Calculated properties

When Ag₄WO₅ (space group I4/m) (+2% biaxial strain parallel to (001), zero out-of-plane strain) is calculated with HSE06, the theoretical minimum direct band gap is 1.063 eV.
Measurements on N2 (Pa-3) find an optical gap of 8.5 eV (film, 6 K, VUV absorption). We ran HLE16 on nitrogen (space group C2/m) (pressurized to 1.5 GPa) and found that its theoretical minimum direct band gap is 7.830 eV.
We ran N12 on lutetium tantalate (space group I4₁/amd) and found that its theoretical minimum direct band gap is 4.617 eV.
We ran r2SCAN+D3(BJ) on Ag₄TeF₂ (space group I4/mmm) and found that its theoretical minimum direct band gap is 2.543 eV.
When LiLuO2 (space group I41/amd) (-0.75% biaxial strain in the (110) plane) is calculated with r2SCANh, the theoretical minimum direct band gap is 5.598 eV.
When SbOCl (space group P4/nmm) is calculated with LDA, the theoretical minimum direct band gap is 2.537 eV.
We ran revTPSS on Sr₃HfTiO₇ (space group I4mm) (+2.25% biaxial strain parallel to (110)) and found that its theoretical minimum direct band gap is 2.154 eV.
We ran HSE06 on AuAgCl₆ (space group P312) (+1.5% biaxial strain parallel to (0001)) and found that its theoretical minimum direct band gap is 1.397 eV, its total energy per atom referenced to zero strain is 0.863 meV atom⁻¹ and its half-trace of the in-plane stress tensor (compression negative) is 0.461 GPa.
We ran HSE06 on Cd4HgS4Te (space group Cm) (+1.6% biaxial strain in the (001) plane) and found that its theoretical minimum direct band gap is 1.069 eV, its total energy per atom referenced to zero strain is 2.499 meV atom⁻¹ and its half-trace of the in-plane stress tensor (compression negative) is 0.991 GPa.
When K₄Na₂AsBi (space group P-6m2) is calculated with HSE06, the theoretical minimum direct band gap is 0.437 eV and the direction-averaged hole mass m_h (harmonic mean) is 0.379 m0.
When TlSe-type InGaSe₂ (under uniaxial strain of +1.6% in the [110] direction) is calculated with r2SCAN (remark: doubtful: the gap is so narrow that the bands may be crossed or inverted), the theoretical minimum direct band gap is 0.101 eV.
As measured, CaIn2O4 (Pnma) has a band gap of 3.2 eV (powder, approximate, RuO2-loaded photocatalyst). When CaIn2O4 (space group Fd-3m) is calculated with LDA (VWN), the theoretical minimum direct band gap is 1.996 eV.
When Cu2CdSnSTe3 (space group Cm) is calculated with HSE06, the theoretical minimum direct band gap is 0.711 eV.
We ran DSH on Bi₂InS₄Cl (space group C2/m) and found that its theoretical minimum direct band gap is 2.615 eV.
We ran HLE17 on C₈H₆S₂ (space group P2₁/c) (under uniaxial strain of -0.75% in the [001] direction) and found that its theoretical minimum direct band gap is 2.870 eV.
We ran DD-r2SCANH on C8H10INO (space group P-1) and found that its theoretical minimum direct band gap is 4.656 eV.
We ran evGW@r2SCAN on RbLiSnF₆ (space group P312) and found that its theoretical minimum direct band gap is 11.66 eV.
We ran HISS on C₆H₄F₈N₂O₆ (space group P-1) (+1.6% biaxial strain parallel to (100)) and found that its theoretical minimum direct band gap is 7.388 eV.
We ran HSE06 on Mg₃Be₄STe₆ (space group R3m) and found that its theoretical minimum direct band gap is 2.833 eV.
When GeTiO₃ (space group P4mm) (same cell size and shape as GeZrO₃) is calculated with sX-LDA, the theoretical minimum direct band gap is 3.852 eV and the median of the optical transition energies is 7.266 eV.
In the lab, unstrained SiC (3C, F-43m) shows a smallest direct gap of 6.0 eV (298 K). When 8H-silicon carbide (applied [11-20]–[1-100] shear of +3.6%) is calculated with GW (G0W0 from HSE06), the theoretical minimum direct band gap is 3.908 eV and the median of the optical transition energies is 8.789 eV.
We ran DD-r2SCANH on Pb3Be3S2Se4 (space group Cm) (+1.5% uniaxial strain along [010]) and found that its theoretical minimum direct band gap is 2.166 eV and its median of the optical transition energies is 5.451 eV.
We ran HSE06+D3(BJ) on C₆H₉N₃S₂ (space group P2₁) and found that its theoretical minimum direct band gap is 2.620 eV and its direction-averaged hole mass m_h (harmonic mean) is 2.017 m0.
When CsKLaBiSe₄ (space group P2/m) is calculated with sX-LDA, the theoretical minimum direct band gap is 2.221 eV.